First-principles data

crystal & space group & system & functional & remark & result & observed \\
\hline
Pt$_{2}$ThSi$_{2}$ & I4/mmm & - & PET-MAD-S 1.6 (machine-learned potential) & without LO-TO splitting & highest optical phonon frequency at Γ 428 cm⁻¹ & - \\
2H-AlCuO$_{2}$ & - & - & SCAN & - & calculated minimum direct band gap 2.795 eV & - \\
Al$_{8}$Cu$_{4}$Y & I4/mmm & - & rSCAN & - & average DOS within approximately ±0.4 eV of the Fermi level 0.241 states/eV per atom & - \\
ZnSiN$_{2}$ & P$\bar{6}$m2 & pressurized to 6 GPa & PBE+D3(BJ) & - & average DOS within approximately ±0.2 eV of the Fermi level 0.259 states/eV per atom; average band velocity magnitude at E$_{F}$ 5.244 10⁵ m/s & - \\
SnIn$_{3}$Au$_{2}$ & R$\bar{3}$m & 25% unlike-species pairs, R$\bar{3}$m ordering & r²SCAN & - & density 9.869 g/cm³; mean nearest-neighbor separation 2.846 Å; lattice parameter a 4.659 Å; c-axis length 46.03 Å & - \\
Sn$_{2}$Pb & P2 & - & r²SCAN & doubtful: it includes the strain energy of another functional's geometry & heat of formation 0.11 eV atom⁻¹ & - \\
Ge$_{3}$Si & P$\bar{4}$m2 & [100], [001] shear strain component = +1.5% & PET-OMat-S (machine-learned potential) & - & lowest q = 0 optical phonon frequency ν$_{opt}$ (minus sign if imaginary) 87.81 cm⁻¹ & - \\
Sc2Ge2Te5 & P-3m1 & - & revTPSS & doubtful: it includes the strain energy of another functional's geometry & heat of formation -0.71 eV atom⁻¹ & - \\
B3 AlAs & - & -2% biaxial strain parallel to (001) & HSE06@PBE & - & calculated band gap 1.98 eV & unstrained AlAs (zincblende, F-43m): band gap 2.15 eV (300 K, indirect, excitonic gap, photoluminescence) \\
Na$_{3}$Sb & Pmm2 & +2.4% strain applied along the [010] axis & r²SCAN & - & elastic strain energy 2.677 meV atom⁻¹; longitudinal stress in uniaxial tension (+) or compression (−) 1.055 GPa & - \\
WCu$_{2}$S$_{4}$ & - & free-standing 2D crystal & GGA-PBEsol & - & lowest q = 0 optical phonon frequency ν$_{opt}$ (minus sign if imaginary) 94.72 cm⁻¹ & - \\
Al$_{3}$Ta$_{2}$C$_{4}$ & P6$_{3}$/mmc & - & LAK & - & average DOS within approximately ±0.4 eV of the Fermi level 0.120 states/eV per atom & - \\
hcp Co & P6$_{3}$/mmc & - & PET-OMat-S (machine-learned potential) & - & energy relative to the body-centred cubic (bcc) structure -102.3 meV atom⁻¹ & - \\
TiHfPb$_{2}$O$_{6}$ & P4/mmm & - & GGA-PBE & doubtful & electron effective mass m* 0.78 m0 & - \\
In10GaGe & C2 & - & GGA-PBEsol & - & calculated band gap 0.00 eV & - \\
InGa$_{2}$N$_{3}$ & P$\bar{3}$m1 & - & HSE06@PBE & - & calculated band gap 1.27 eV & - \\
Bi$_{2}$S$_{3}$ & R$\bar{3}$m & - & r2SCAN+D4 & - & calculated minimum direct band gap 1.046 eV & Bi2S3 (Pnma): smallest direct gap 1.7 eV (electrodeposited film) \\
AuAgCd2 & Fm-3m & - & GGA-PBE & - & density 11.33 g/cm³; mean nearest-neighbor separation 2.932 Å; lattice parameter a 6.772 Å; Cd-site bond length averaged over the 8 nearest neighbours 2.932 Å & a = 6.646 Å (diffraction) \\
GeWO$_{5}$ & Pmma & +1.5% [100] uniaxial strain, lateral dimensions fixed & MACE-MPA-0 (machine-learned potential) & - & elastic strain energy 2.709 meV atom⁻¹; longitudinal stress in uniaxial tension (+) or compression (−) 4.960 GPa & - \\
CdPb$_{5}$Se$_{6}$ & C2/m & - & SevenNet-0 (machine-learned potential) & - & volume 29.0 Å³/atom & - \\
BiTlSe$_{2}$ & R$\bar{3}$m & +2% biaxial strain parallel to (0001) & revPBE & - & elastic strain energy 4.546 meV atom⁻¹; average in-plane stress (tensile positive) 1.132 GPa & - \\
Ge$_{2}$Si & C2/m & -0.5% biaxial strain parallel to (001) & GGA-PBEsol & - & calculated minimum direct band gap 0.995 eV & - \\
alpha-Ta$_{2}$C & P$\bar{3}$m1 & +1.2% biaxial strain parallel to (0001) & GGA-PBE & doubtful: it includes the strain energy of another functional's geometry & elastic strain energy -2.606 meV atom⁻¹ & - \\
TaNbC & P3m1 & - & WC & - & average DOS within approximately ±0.2 eV of the Fermi level 0.302 states/eV per atom; average band velocity magnitude at E$_{F}$ 3.202 10⁵ m/s & - \\
Si$_{2}$P$_{2}$O & Cmc2$_{1}$ & - & SevenNet-0+D3(BJ) (machine-learned potential) & - & volume 17.5 Å³/atom & - \\
PbSn$_{2}$Si$_{5}$ & Cmm2 & - & r²SCAN & - & average DOS within approximately ±0.2 eV of the Fermi level 0.044 states/eV per atom & - \\
Sn$_{3}$SeTe$_{2}$ & P$\bar{3}$m1 & -2.25% biaxial strain parallel to (0001) & GGA-PBE & - & volume 30.7 Å³/atom & - \\
PbSi$_{4}$C$_{7}$ & P$\bar{6}$ & - & PBE+D3(BJ) & doubtful: the gap is so narrow that the bands may be inverted & electron effective mass m* 0.05 m0 & - \\
FeBi$_{2}$ScO$_{6}$ & R3 & -1.5% strain applied along the [0001] axis & GGA-PBE & not the ground state & maximum site-projected spin moment 4.136 μ_B & - \\
SnSi$_{2}$ & P3m1 & -2.4% biaxial strain parallel to (0001) & GFN1-xTB (tight binding) & - & elastic strain energy 8.411 meV atom⁻¹; average in-plane stress (tensile positive) -1.725 GPa & - \\
Ga$_{2}$Te$_{5}$ & I4/m & - & GGA-PBE & - & heat of formation -0.25 eV atom⁻¹ & - \\
Sn$_{2}$NiAg$_{5}$ & Pmm2 & +2.4% strain applied along the [001] axis & RPBE & - & volume 19.3 Å³/atom & - \\